| Crystal | Space group | System | Method | Calculated smallest direct gap [eV] | expt. |
|---|---|---|---|---|---|
| rhombohedral GeSe | R3m | - | DFT-PBE | 0.293 | GeSe (orthorhombic layered, Pnma): smallest direct gap 1.21 eV (300 K, photoreflectance) |
| Rb2SiBrI5 | I4mm | (100) surface, 11.8 Å film | DFT-r2SCAN | 0.734 | - |
| PdPtTe2 | R3m, No. 160 | (11-20) face, 4.0 Å thick film | DFT (LDA) | 0.378 | - |
| KF | Fm-3m | (001) surface, 21.3 Å film | DFT-PBE | 5.552 | bulk KF (Fm-3m): band gap 11.0 eV |
| Sb2Se2Te | R3m | sheet, 2 layers | DFT-HSE06 | 0.588 | - |
| Al3NPAs | P3m1, No. 156 | (11-20) face, 3.7 Å thick film | HSEsol | 2.433 | - |
| LiBSe2 | P3m1 | - | GLLB-SC | 0.601 | - |
| InGaAl2P4 | Cm, No. 8 | - | PBE+D3(BJ) | 1.568 | - |
| Ge2Si3C3Sn2 | R3m, No. 160 | (11-20) face, 3.6 Å thick film | DFT-PBE | 0.758 | - |
| InGa2P3 | Cmc2_1, No. 36 | - | HSE06@PBE | 1.796 | - |
| c-BN | - | (110) face, 5.1 Å thick film | HSE03 | 4.525 | BN (hexagonal (h-BN), P63/mmc): smallest direct gap 6.4 eV (film, 300 K, photocurrent spectroscopy) |
| Cd3SeTe2 | P3m1, No. 156 | (11-20) face, 8.9 Å thick film | GLLB-SC | 2.541 | - |
| Si2CN4 | Aea2, No. 41 | (100) face, 11.1 Å thick film | PBE0@PBE | 5.897 | - |
| ilmenite-type MgSnO3 | R-3 | (0001) surface, 18.8 Å film | HSE06@PBE | 4.623 | - |
| PbCdBr4 | P2/m | sheet, 1 layer | rev-vdW-DF2 | 3.274 | - |
| Ge5SiAsP5 | Cm, No. 8 | two-dimensional crystal, 1 monolayer | r2SCAN+D3(BJ) | 2.040 | - |
| CdI2-type SnSe2 | - | two-dimensional crystal, 3 layers thick | r2SCAN+rVV10 | 1.196 | bulk SnSe2 (CdI2 type, P-3m1): smallest direct gap 1.97 eV (single crystal, 77 K, allowed direct transitions, optical absorption edge) |
| PbCl2-type SrF2 | - | (001) face, 14.8 Å thick film | PBE0@PBE | 8.774 | - |
| RbBr | Pm-3m | (110) surface, 5.6 Å film | HSE06@PBE | 4.872 | bulk RbBr (rock salt, Fm-3m): band gap 7.2 eV (mostly low-temperature values) |
| CsCNS | Pnma | - | DFT (LDA) | 4.200 | - |
| SnSSe | I4_1md, No. 109 | (110) face, 5.3 Å thick film | DFT-r2SCAN | 1.435 | - |
| Bi2OS2 | P4/nmm, No. 129 | - | HSE06@PBE | 1.174 | band gap 0.99 eV (tetragonal layered, CeOBiS2 type, powder, diffuse reflectance) |
| α-quartz SiO2 | P3221 | (0001) surface, 7.3 Å film | DFT (LDA) | 3.755 | bulk SiO2 (P42/mnm): optical gap 8.75 eV (single crystal, 290 K, optical absorption threshold) |
| GeSi5 | P3m1, No. 156 | (11-20) face, H-passivated thin film, t = 5.9 Å | HSEsol | 2.100 | - |